First-principles data

## Lu$_2$Si$_2$O$_7$ (P-31m, trigonal)
r2SCAN0 results
calculated E$_{gap}$: 7.21 eV
measured: Lu2Si2O7 (C2/m): optical gap = 7.15 eV (10 K, exciton peak in synchrotron VUV luminescence excitation)

## TlSbTeSe (R3m, rhombohedral)
r2SCAN meta-GGA results
calculated E$_{gap}$: 0.28 eV